Simulation summary

compound & symmetry & case & method & remark & result & lab value \\
\hline
rhombohedral InSnBr3 & R3c & (11-20) slab, 4.0 Å film & DFT (PBEsol) & - & mean nearest-neighbour distance 2.717 angstrom; film thickness measured between the outermost atomic centers 5.615 angstrom; minimum distance between any two atoms 2.626 angstrom & - \\
Cs2AgFeCl6 double perovskite & - & (110) slab, 10.7 Å film & r²SCAN+rVV10 & not the ground state & total magnetic moment per atom 0.50 Bohr magnetons per atom & - \\
cubic SrGeF6 & Fm-3m & (001) slab, 12.6 Å film & hybrid DFT (HSE06) & - & ionization potential 10.43 eV & - \\
triclinic Zn2BiVO6 & P-1 & - & HISS & - & computed maximum gap around the Fermi energy 4.846 eV; computed HOMO-LUMO gap 4.846 eV & band gap 2.4 eV (powder, diffuse reflectance) \\
tetragonal Ta2Rh2In & I4/mmm & - & PBEsol+DMFT & - & largest long-lived d-shell local moment in the paramagnetic state 0.097 μ_B; maximum short-time (τ = 0) d-shell moment 1.215 μ_B; quasiparticle mass enhancement 1.083 & - \\
tetragonal Li2BaGeO4 & I-42m & (100) slab, 13.4 Å film & DFT (r2SCAN) & - & CBM depth below vacuum 2.48 eV & - \\
FeOCl-type ZrNCl & - & 2D sheet, 2 layers & HSE06+D3(BJ) & - & ionization potential 7.19 eV & - \\
InCu3Au4Sn4 & C2/m & (100) surface, 19.9 Å film & rev-vdW-DF2 & - & work function 4.50 eV & - \\
monoclinic MgMn2Pd5 & C2/m & Zn dopant on a Pd site (next to 2 Mg, 4 Mn and 6 Pd), 1 in 20 & DFT (PBEsol) & doubtful: it relaxed to a cell whose proportions differ from the given one's by over 8% & ΔE_sub 0.08 eV & - \\
monoclinic Ge5Te6 & C2/m & (110) slab, 11.6 Å film & hybrid DFT (HSE06) & doubtful: the cells may differ in a second way, such as a distortion that only some of them made, so their differences needn't come from the stated change & computed VBM–CBM gap 0.55 eV & - \\
Rb2NiF5 & P4/mmm & neutral Rb vacancy, 32-atom cell & DFT (PBEsol) & - & DOS within ~0.4 eV of EF 0.162 states/eV per atom & - \\
monoclinic Mo3S2Se4 & Cm & 2D sheet, 1 layer & r²SCAN+D3(BJ) & - & mh* (harmonic average over directions) 0.604 m₀ & - \\
MgBeSe2 & I-42d & (110) surface, 8.0 Å film & SevenNet-l3i5+D3(BJ) (machine-learned potential) & - & specific surface energy 0.70 J/m^2 & - \\
tetragonal Cs2N3Br & P4/mbm & (100) slab, 6.3 Å film & DFT (PBEsol) & - & computed minimum direct energy gap 4.018 eV & - \\
In6Ga2TeSe7 & - & neutral Te-on-Ga antisite (next to 1 In, 1 Se and 2 Te) in a sheet, 32-atom cell & AM05 & - & CBM depth below vacuum 4.78 eV & - \\
orthorhombic TlCdBr3 & Pnma & - & HISS & - & computed VBM–CBM gap 3.95 eV & - \\
tetragonal Sc3HfCu2 & P4/mmm & (110) slab, 4.5 Å film & DFT (PBEsol) & - & work function 3.37 eV & - \\
MnPd5Bi & P4/mmm & neutral Mn-on-Pd antisite (10-fold site), 28-atom cell & DFT (PBEsol) & - & mean outward NN displacement Δr around the defect -0.010 angstrom; largest displacement of a host atom 0.103 angstrom & - \\
trigonal CaCuAs & P31m & neutral Ca-site vacancy, 27-atom cell, from the pure elements & SevenNet-0 (machine-learned potential) & - & defect formation enthalpy ΔHf 2.87 eV & - \\
delta-Pd2Al3 & - & Zn dopant on a Pd site, 1 in 18 & DFT (r2SCAN) & - & lattice constant a 4.228 angstrom; c 5.146 angstrom; average nearest-neighbor distance at the 11-coordinate dopant site 2.714 angstrom; relative change in mean atomic volume 0.184 % & - \\
cubic Ca2Rh & Fm-3m & (111) slab, 11.8 Å film & MS0 & - & DOS within ~0.2 eV of EF 0.845 states/eV per atom & - \\
rhombohedral ScAgTe2 & R3m & (11-20) slab, 8.4 Å film & hybrid DFT (HSE06) & - & ionization potential 5.78 eV & - \\
rhombohedral YZnAsO & R-3m & - & DFT (r2SCAN) & - & ΔHf -2.04 eV per atom & - \\
monoclinic ordered Ga0.5Al0.5P0.25Sb0.75 & Cm & - & PET-MAD-S 1.6 (machine-learned potential) & - & ΔHf -0.29 eV per atom & - \\
tetragonal SrCuGe & I41md & (110) slab, 12.1 Å film & DFT (r2SCAN) & - & specific surface energy 0.88 J/m^2 & - \\
Mg2Ir2Al & Immm & (100) surface, 5.8 Å film & optPBE-vdW & - & computed VBM–CBM gap 0.00 eV & - \\
orthorhombic La4H3FCl8 & Imm2 & - & HSE06+D3 & - & ΔE_mix vs. P63/mmc LaHCl2 and P63/mmc LaFCl2 2.718 meV atom⁻¹ & - \\
tetragonal ordered Sr2PtCd3Al0.5Ga3.5 & I-42m & - & r²SCAN+SOC & doubtful: it includes the strain energy of another functional's geometry & ΔE_mix vs. P-4m2 Sr2PtCd3Ga4 and P-4m2 Sr2PtCd3Al4 4.826 meV atom⁻¹ & - \\
orthorhombic ScCrO3 & Pnma & - & AK13 & not the ground state & highest spin moment of any atom 2.902 μ_B & ordered moment 2.7 μB (for Cr, at 1.5 K, by neutron diffraction, on a powder) \\
monoclinic BaZnIn4 & P21/m & Rb dopant on a Ba site, 1 in 4 & hybrid DFT (HSE06) & - & DOS within ~0.4 eV of EF 0.356 states/eV per atom & - \\
monoclinic KTlS & P21/m & (100) slab, 22.2 Å film & DFT (LDA) & - & ionization potential 3.62 eV & - \\
monoclinic LaLuW2O8 & C2 & - & DFT (r2SCAN) & - & atomic volume 12.7 Å^3/atom & - \\